{"compound": "Mn3Pt", "space_group": "Pm-3m, No. 221", "system": "under biaxial strain of +3% in the (110) plane, other dimensions fixed", "method": "MVS", "electronic DOS in a window of about ±0.2 eV centered on the Fermi energy [states/eV per atom]": 0.826, "average vF [10⁵ m/s]": 3.379, "spin polarization around the Fermi energy [%]": -43.56, "maximum local spin moment [μ_B]": 3.546, "expt.": "Mn3Pt (Pm-3m): ordered moment = 3 μB (for Mn, give or take 0.3, at 77 K, by neutron diffraction, on a powder)"}
{"compound": "SnGe3", "space_group": "P-4m2, No. 115", "system": "applied [110]–[001] shear of +3.38%", "method": "LDA", "electronic DOS in a window of about ±0.2 eV centered on the Fermi energy [states/eV per atom]": 0.064, "E_strained − E_unstrained [meV per atom]": 4.138, "shear stress [GPa]": 1.545}
{"compound": "GaGeSi6", "space_group": "R3, No. 146", "method": "GFN1-xTB (tight binding)", "electronic DOS in a window of about ±0.2 eV centered on the Fermi energy [states/eV per atom]": 0.474}
{"compound": "MgPt2In", "space_group": "P4/mmm", "method": "r2SCAN+SOC", "electronic DOS in a window of about ±0.2 eV centered on the Fermi energy [states/eV per atom]": 0.232, "average vF [10⁵ m/s]": 10.57}
{"compound": "In2GaTe2Se", "space_group": "P-3m1, No. 164", "system": "under biaxial strain of +3% in the (11-20) plane, other dimensions fixed", "method": "HSEsol", "remark": "doubtful", "electronic DOS in a window of about ±0.2 eV centered on the Fermi energy [states/eV per atom]": 0.418}
{"compound": "Ag3CuIn2", "space_group": "Pm, No. 6", "system": "applied [001]–[010] shear of +2.25%", "method": "vdW-DF3-opt1", "electronic DOS in a window of about ±0.2 eV centered on the Fermi energy [states/eV per atom]": 0.267, "E_strained − E_unstrained [meV per atom]": 1.072, "shear stress [GPa]": 0.770}
{"compound": "Cu3Au-type TiPt3", "method": "r2SCAN-L", "electronic DOS in a window of about ±0.2 eV centered on the Fermi energy [states/eV per atom]": 0.411, "average vF [10⁵ m/s]": 2.531}
{"compound": "CaVNiAs2", "space_group": "I-4m2, No. 119", "method": "HSE", "electronic DOS in a window of about ±0.2 eV centered on the Fermi energy [states/eV per atom]": 0.177, "spin polarization around the Fermi energy [%]": 14.70, "maximum local spin moment [μ_B]": 1.845}
{"compound": "YHfZr2", "space_group": "Cmmm", "method": "BLYP", "electronic DOS in a window of about ±0.2 eV centered on the Fermi energy [states/eV per atom]": 1.432, "average vF [10⁵ m/s]": 4.110}
{"compound": "CaFeF6", "space_group": "R-3, No. 148", "method": "PBEsol+SOC", "remark": "doubtful: the average over energy may be far from the value at the Fermi level itself, and can even change the other way", "electronic DOS in a window of about ±0.2 eV centered on the Fermi energy [states/eV per atom]": 0.914}
{"compound": "Ti3MoSi2", "space_group": "Cmmm, No. 65", "method": "LDA", "electronic DOS in a window of about ±0.2 eV centered on the Fermi energy [states/eV per atom]": 0.853}
{"compound": "MAX-phase Zr2InN", "system": "+1.5% uniaxial deformation along [0001]", "method": "r2SCAN+SOC", "electronic DOS in a window of about ±0.2 eV centered on the Fermi energy [states/eV per atom]": 0.397, "E_strained − E_unstrained [meV per atom]": 2.160, "axial stress under uniaxial loading (tensile positive) [GPa]": 2.634}
{"compound": "La3Zn2Ga", "space_group": "P4/mmm, No. 123", "system": "under biaxial strain of +0.75% in the (100) plane", "method": "HSE", "electronic DOS in a window of about ±0.2 eV centered on the Fermi energy [states/eV per atom]": 0.893, "E_strained − E_unstrained [meV per atom]": 0.505, "half-trace of the in-plane stress tensor (compression negative) [GPa]": 0.469}
{"compound": "TiNb3C4", "space_group": "Pm-3m, No. 221", "system": "same cell size and shape as Nb3CrC4", "method": "rSCAN", "electronic DOS in a window of about ±0.2 eV centered on the Fermi energy [states/eV per atom]": 0.320}
{"compound": "Y2PtAl", "space_group": "Amm2, No. 38", "system": "same cell size and shape as La2PtAl", "method": "GGA-PBEsol", "electronic DOS in a window of about ±0.2 eV centered on the Fermi energy [states/eV per atom]": 1.071, "average vF [10⁵ m/s]": 2.786, "Drude ħω_p (rms average over x, y and z) [eV]": 3.274, "orientation-averaged ρλ product [10⁻¹⁶ Ω m²]": 14.61}
{"compound": "BaLaZr2O6", "space_group": "P4/mmm", "system": "on the lattice of BaLaTi2O6", "method": "optPBE-vdW", "electronic DOS in a window of about ±0.2 eV centered on the Fermi energy [states/eV per atom]": 0.326}